DFT results

Task: estimate the DFT (PBEsol) result for rhombohedral TaVC2 (space group R-3m).
Answer: volume 9.9 Å³ per atom

Experimentally, AuRb (Pm-3m) has a volume of 34.41 Å³/atom (293 K, diffraction).
Task: estimate the DFT (r2SCAN) result for cubic AuRb (space group Pm-3m).
Answer: volume 34.4 Å³ per atom

Measurements on SnCoCu2S4 (I-42m) find a volume of 19.63 Å³/atom (diffraction).
Task: estimate the WC result for orthorhombic SnCoCu2S4 (space group Fmm2).
Answer: volume 19.0 Å³ per atom

In the lab, BiSe (Fm-3m) at ambient pressure shows a volume of 26.87 Å³/atom (diffraction).
Q: What does GFN1-xTB (tight binding) give for rocksalt BiSe (at 1 GPa)?
A: The volume is 25.9 Å³ per atom.

Task: estimate the PET-OMat-S (machine-learned potential) result for orthorhombic NiPdMnFe (space group Pmmm) (uniaxial strain ∥ [010]: -2%).
Answer: volume 12.8 Å³ per atom

Q: What does DFT (PBEsol) give for rhombohedral Nb2LiNaO6 (space group R3) (uniaxial strain ∥ [0001]: +2%)?
A: The volume is 11.5 Å³ per atom.

Q: What does SevenNet-l3i5 (machine-learned potential) give for tetragonal Co2Fe2N (space group P4/mmm) (at 5 GPa)?
A: The volume is 9.8 Å³ per atom.

Q: What does GFN1-xTB (tight binding) give for trigonal MoSSe (space group P-3m1) (remark: doubtful: it relaxed to a cell whose proportions differ from the given one's by over 8%)?
A: The volume is 19.1 Å³ per atom.

Task: estimate the DFT (PBEsol) result for tetragonal TaScSr2O6 (space group P4/mmm).
Answer: volume 13.2 Å³ per atom

Experimentally, unstrained TiO2 (I41/amd) has a volume of 11.36 Å³/atom (diffraction).
Q: What does GFN1-xTB (tight binding) give for TiO2 (anatase) (uniaxial strain ∥ [110]: +1%)?
A: The volume is 10.2 Å³ per atom.

In the lab, TiSr2O4 (I4/mmm) at ambient pressure shows a volume of 13.58 Å³/atom (diffraction).
Task: estimate the DFT (PBE) result for layered perovskite TiSr2O4 (at 10 GPa).
Answer: volume 13.1 Å³ per atom

As measured, AlYO3 (P63/mmc) has a volume of 12.34 Å³/atom (diffraction).
Q: What does MACE-MPA-0+D3(BJ) (machine-learned potential) give for hexagonal AlYO3?
A: The volume is 11.9 Å³ per atom.

Task: estimate the MEAM (force field) result for orthorhombic Fe2Mn (space group Cmme).
Answer: volume 11.9 Å³ per atom

Q: What does MACE-MPA-0 (machine-learned potential) give for RuWO5 (space group P4/mmm)?
A: The volume is 17.5 Å³ per atom.

When unstrained PbBr2 (Pnma) is measured, the volume is 30.34 Å³/atom (diffraction).
Task: estimate the DFT (LDA) result for orthorhombic PbBr2 (space group Cmce) ((001) plane strained biaxially by +1%).
Answer: volume 33.3 Å³ per atom

Q: What does DFT (PBE) give for tetragonal ordered Zr0.5Ti0.5O2 (space group I-4m2)?
A: The volume is 13.2 Å³ per atom.